At the DFT-r2SCAN level, Li4VO4F (I-4) shows a formation energy of -2.66 eV per atom.

At the r²SCAN+rVV10 level, Na2SiO3 (Cmc21) shows a density of 2.68 g/cm³, an energy above competing phases of -47 meV/atom and a cohesive energy of 5.19 eV/atom. Experimentally, it has a density of 2.61 g/cm³ (orthorhombic, 293 K).

At the DFT-PBE level, RbVI3 (P63/mmc) shows a formation energy of -0.89 eV per atom.

According to DFT-r2SCAN, CoGeNi2Zn (R3m) has a largest atomic moment of 1.85 μB, a magnetisation of 0.38 T, a size of the spin polarisation at Fermi level of 26 % and a lead of parallel spins over the best other order of 21 meV per magnetic atom.

According to r²SCAN+rVV10, Na2GeBr4 (Cmmm) has a shear modulus of 11 GPa and a Young's modulus of 27 GPa.

At the DFT-r2SCAN level, KRh2Ge2 (I4/mmm) shows a volume of 20.4 Å³ per atom.

At the LDA against the same mixture level, BeCaSi (P6_3/mmc) (compare: mixture) shows an energy in LDA above the mixture of its competing phases of 50 meV per atom.

At the r²SCAN+rVV10 level, CoKO2 (Cmcm) shows an energy above competing phases of 52 meV/atom.

According to isotropic Eliashberg theory in PBEsol, zirconium monochloride (ZrCl) (P-3m1) has a superconducting temperature by isotropic Eliashberg theory of 9.3 K.

According to DFT-r2SCAN, CdLiPd2 (Fm-3m) has a net magnetic moment of 0.00 μB per atom.

At the DFT-HSE06 level, K2CoPdF6 (I4/m) shows a calculated band gap of 3.10 eV.

At the DFT-r2SCAN level, Hf3LaN4 (P4/nmm) (NSP calculation) shows a density of 10.33 g/cm³, a cohesive energy of 6.80 eV/atom and a states at Fermi level of 0.45 per eV per atom.

According to DFT-r2SCAN, Cu2Ga3Mn3Ni8 (Pmmm) has a formation energy of -0.28 eV per atom.

According to r²SCAN+U, Ag3F7Mn2 (Cm) has a net magnetic moment of 0.00 μB per atom.

At the DFT-PBE level, germanium (Ge) (I4/mcm) shows a density of 6.19 g/cm³, an energy above competing phases of 306 meV/atom, a cohesive energy of 3.42 eV/atom and a states at Fermi level of 0.43 per eV per atom. Experimentally, Ge (Fd-3m) has a cohesive energy of 3.85 eV per atom (experimental). Experimentally, Ge (fcc, Fd-3m) has a density of 5.32 g/cm³ (293 K).

At the r²SCAN+U level, CuMnO4Zn (Imma) shows a formation energy of -1.54 eV per atom.

According to DFT-PBE, SbScY (P4/nmm) has a volume of 25.8 Å³ per atom.

According to r²SCAN+rVV10, I6LaV (R3) has a volume of 40.5 Å³ per atom.

At the r²SCAN+rVV10 level, Tl2PoSe4 (I-42d) shows a formation energy of -0.23 eV per atom.

According to DFT-r2SCAN, N2PtSr2 (I4/mmm) has a calculated band gap of 0.35 eV.

According to DFT-r2SCAN, Ni8Zn5Sn3 (Pm-3m) has a bulk modulus of 159 GPa.

At the the RPA on formation and cohesion (on PBEsol's orbitals) level, KCdAs (P4/nmm) shows a cohesive energy by the RPA of 2.02 eV per atom.

According to r²SCAN+D4, Cl2H2Si (Cmcm) has a net magnetic moment of 0.00 μB per atom.

According to DFT-r2SCAN, MnNiSb (F-43m) has a volume of 18.6 Å³ per atom. Measurements on MnNiSb (F-43m) find a volume of 17.35 Å³/atom (diffraction).

According to DFT-r2SCAN, B2Be2O5 (Ima2) has a formation energy of -2.74 eV per atom.

At the DFT-r2SCAN level, Co4MnPr (Cmmm) (remark: 4f moments left out) shows a net magnetic moment of 1.65 μB per atom.

According to DFT-PBE, Zn3In2S6 (P3m1) has a volume of 22.2 Å³ per atom. As measured, it has a volume of 22.29 Å³/atom (diffraction).

According to DFT-r2SCAN, Br4CuTl (P4/m) has a net magnetic moment of 0.00 μB per atom.

At the r²SCAN+U level, CaMn2O6Sr (I-42m) shows a largest atomic moment of 2.52 μB, a magnetisation of 0.00 T and a lead of parallel spins over the best other order of -43 meV per magnetic atom.

According to DFT-r2SCAN, AuLiS2 (C2/m) has a density of 5.74 g/cm³, an energy above competing phases of 22 meV/atom and a cohesive energy of 3.33 eV/atom.

According to the Bethe-Salpeter equation (on r²SCAN's bands), CsLuS4Si (P2_12_12_1) has a binding energy of the lowest singlet exciton by the Bethe-Salpeter equation of 0.619 eV, a height of the first bright exciton above the lowest singlet of 368 meV, a separation of the lowest singlet from the first that isn't dark of 53 meV and a height of the lowest singlet exciton above the lowest triplet of 40.5 meV.

According to DFT-PBE, PtAs2 (Pa-3) has a net magnetic moment of 0.00 μB per atom.